Ga2Al2GeO8 (C2/m) by DFT-r2SCAN => bulk modulus 181 GPa
Sc5GeS4 (I4/m) by DFT-r2SCAN (remark: 100% if the elements aren't told apart) => Wulff area ratio A_{hkl}/A_total for the dominant form 66 %
AgAuSe4 (P2_1/m) by DFT-r2SCAN => V/N 24.3 Å³ per atom
Fe2Co3Ge (P-3m1) by the RPA on formation and cohesion (on r2SCAN's orbitals) (remark: from ferromagnetic hcp Co) => formation energy E_f at the RPA level -0.14 eV atom⁻¹
Cu2ZnSiSe3S (Cm), (001) surface by DFT-r2SCAN => E_surf 0.41 J/m2
NaGeSbO5 (C2/c) by G₀W₀@r2SCAN => calculated fundamental band gap from G₀W₀ 5.16 eV
Sr2Ga3Ge (Fmmm) by DFT-r2SCAN => average formation energy E_f for a vacancy set 1.83 eV
Ag(C4H6N2S)(NO3) (P21/c) by r2SCAN+rVV10 => magnetic moment 0.00 μB per atom
RbClF (I4/mmm) by r2SCAN+rVV10 => magnetic moment 0.00 μB per atom
SiO2 (Ibam), Cu(Si) defect by r2SCAN, against HSE06's band edges => defect donor level below the conduction band edge 6.96 eV, acceptor energy level EA measured from the top of the valence band 2.46 eV, deepest defect level measured from the nearest band edge 2.90 eV
MgAg3In3 (R-3m) by DFT-r2SCAN => enthalpy of formation -0.03 eV atom⁻¹
Ca3Ag3Ga8 (Immm), (123) surface plane by DFT-r2SCAN => workfunction 3.92 eV
A15 Nb3Os (Pm-3n), (211) surface by DFT-PBEsol => workfunction 4.05 eV
TlMgF3 (Pm-3m), (211) surface by DFT-r2SCAN => E_surf 0.58 J/m2
Ni3Al15Ge4 (Im-3m) by DFT-r2SCAN => magnetic moment 0.00 μB per atom
LiCuTa2O6 (R3), (10-11) surface by DFT-r2SCAN => E_surf 1.10 J/m2
TaRuB (Pmma) by DFT-r2SCAN => V/N 12.1 Å³ per atom
Ba3SnP3 (P21/c) by DD-r2SCANH with spin-orbit coupling => DD-r²SCANH Eg(min. direct) − Eg(fundamental) 0.03 eV
Sr4V4O11 (C2) by DFT-r2SCAN => largest site-resolved magnetic moment 1.40 Bohr magnetons, magnetisation μ0M 0.00 T, E(lowest non-FM order) − E(FM) -26 meV per magnetic atom
Si2Se (Pmmn) by DFT-HSE06 => calculated band gap 0.20 eV
double perovskite Sr2NiWO6 (I4/m) by r2SCAN+U => calculated direct gap Eg^dir 3.53 eV, calculated band-gap energy (incl. SOC) 3.45 eV; vs lab value: band gap 3.17 eV (powder, diffuse reflectance), optical gap 3.17 eV (from a Tauc plot for direct transitions, at room temperature, by diffuse reflectance, on a powder)
Y3In (P6_3/mmc) by DFT-r2SCAN => V/N 29.2 Å³ per atom
Mn3Al5 (I4/mmm), (114) surface plane by DFT-r2SCAN => E_surf 1.32 J/m2
Bi4As2S3 (P-3m1) by evGW0 from r2SCAN => evGW0 direct band gap 1.07 eV